- Zr3NiIrPdAl3 (P-6): DFT-PBEsol calculated E_g 0.00 eV
- ordered Hf₀.₅Zr₀.₅S₁.₅Se₀.₅ (C2/m, No. 12), freestanding sheet, layer number N = 1: MGGAC calculated E_g 1.47 eV
- ordered W₀.₄Mo₀.₆S₀.₈Se₁.₂ (Cm, No. 8): HSE06+D3(BJ) calculated E_g 1.41 eV
- Ni1 Si2 Ti1 (P4/nmm, No. 129), (100) surface plane, film thickness 10.7 Å: DFT (LDA) calculated E_g 0.00 eV
- Co1 Mn4 Te6 (R3̄, No. 148): DFT-PBEsol calculated E_g 0.00 eV
- HfZrTiNi4AsP3 (Pm): DFT-HSE06 calculated E_g 0.00 eV
- Zr2N2ClI (Pmm2): HSE06+D3 calculated E_g 2.27 eV
- RbCaSb, (100) film, about 11 Å thick, with Sr for the outermost Ca: vdW-DF3-opt2 calculated E_g 0.67 eV
- Sn1 Te4 W1 (P1, No. 1): HSEsol calculated E_g 0.00 eV
- tetragonal yttrium niobate (I4₁/a, No. 88): DFT-HSE06 calculated E_g 5.58 eV; vs expt.: YNbO4 (C2/c): optical gap = 4.1 eV (absorbance spectrum)
- Gd1 Os2 Si2 (I4/mmm, No. 139), (100) surface plane, film thickness 8.3 Å: DFT-PBEsol calculated E_g 0.00 eV
- N2 Zr3 (R3m, No. 160), (112̄0) surface plane, film thickness 4.8 Å: DFT-r2SCAN calculated E_g 0.00 eV
- Al1 Ge2 In1 Sr1 (P3m1, No. 156), (112̄0) surface plane, film thickness 8.7 Å: HSE12s calculated E_g 0.33 eV
- ordered ReS₀.₅SeTe₀.₅ (P1̄, No. 2): LAK calculated E_g 1.08 eV
- AgGa4Al3 (C2/m): DFT-PBEsol calculated E_g 0.00 eV
- Ti4GeN2O (Amm2): PBEsol+DMFT calculated E_g 0.00 eV
- Ti3 W2 Zn1 (P4/mmm, No. 123), (110) surface plane, film thickness 4.5 Å: DFT-HSE06 calculated E_g 0.00 eV
- S4 Sn1 W1 (Pmmn, No. 59), freestanding sheet, thickness of 3 layers: optB86b-vdW calculated E_g 0.00 eV
- Ge1 Pd1 Se4 (P2/m, No. 10): HSE06+D3(BJ) calculated E_g 0.00 eV
- Al1 In3 N3 P1 (Cm, No. 8), (010) surface plane, film thickness 7.1 Å: DFT-HSE06 calculated E_g 0.72 eV
- As2 Cd2 Ra1 (P3̄m1, No. 164), (112̄0) surface plane, film thickness 4.5 Å: DFT-HSE06 calculated E_g 1.39 eV
- Al1 Ca1 H1 Si1 (P3m1, No. 156): HSE12 calculated E_g 1.08 eV
- Cu2 Sn1 Sr1 (P6₃/mmc, No. 194), (101̄0) surface plane, film thickness 7.6 Å: DFT-HSE06 calculated E_g 0.00 eV
- rock-salt silver chloride, (001) surface plane, film thickness 8.2 Å: PBE0@PBE calculated E_g 3.34 eV; vs expt.: bulk AgCl (Fm-3m): band gap = 3.0 eV